| Compound | Symmetry | Case | Functional | Remark | Maximum zone-center phonon frequency (no LO-TO splitting) [cm⁻¹] | lab value |
|---|---|---|---|---|---|---|
| cubic CaF2 | Fm-3m | ε_biax = +1% in the (111) plane | DFT (r2SCAN) | without LO-TO splitting | 324 | unstrained CaF2 (fluorite, Fm-3m): highest zone-centre phonon = 323 cm⁻¹ (single crystal, 300 K, Raman spectroscopy) |
| rock-salt NaCl | Fm-3m | - | CHGNet 0.3.0 (machine-learned potential) | without LO-TO splitting | 108 | NaCl (Fm-3m): highest zone-centre phonon = 164 cm⁻¹ (film, far-infrared transmission) |
| trigonal AlBN2 | P3m1 | at 4 GPa | AM05 | without LO-TO splitting | 1035 | - |
| rhombohedral InSbSe2Te | R3m | - | PET-MAD-S 1.6+D3(BJ) (machine-learned potential) | without LO-TO splitting | 198 | - |
| Zn2STe | R3m | - | Stillinger-Weber (force field) | without LO-TO splitting | 419 | - |
| tetragonal ScSbGa4Al2N8 | I-4m2 | - | PET-OMAD-S (machine-learned potential) | without LO-TO splitting | 661 | - |
| cubic Ag2Se | Pn-3m | - | CHGNet 0.3.0 (machine-learned potential) | without LO-TO splitting | 240 | - |
| hexagonal InBNAs | P-6m2 | - | PBE+D3(BJ) | without LO-TO splitting | 722 | - |
| trigonal HfZrS3Se | P3m1 | [0001] axis strained uniaxially by +2% | MACE-MPA-0+D3(BJ) (machine-learned potential) | without LO-TO splitting | 323 | - |
| cubic perovskite LiWO3 | Pm-3m | - | PET-OMat-S (machine-learned potential) | without LO-TO splitting | 664 | - |
| In2S3 | R-3m | -0.75% biaxial strain in the (0001) plane | PET-OMat-S+D3(BJ) (machine-learned potential) | without LO-TO splitting | 298 | unstrained In2S3 (tetragonal defect spinel, I41/amd): highest zone-centre phonon = 367 cm⁻¹ (Raman scattering) |
| monoclinic Ni8GeSi7 | Pm | - | PET-OMat-S (machine-learned potential) | without LO-TO splitting | 400 | - |
| PbZnS2 | R-3m | - | DFT (PBE) | without LO-TO splitting | 258 | - |
| tetragonal SnSiGe2 | P-4m2 | ε = +3.6% along [001], all other strain components zero | GFN1-xTB (tight binding) | without LO-TO splitting | 303 | - |
| cubic Ge3As4 | I-43d | ε_biax = +0.8% in the (001) plane | DFT (PBEsol) | without LO-TO splitting | 263 | - |
| tetragonal InPS4 | I-4 | ε_biax = +0.75% in the (100) plane | DFT (r2SCAN) | without LO-TO splitting | 546 | - |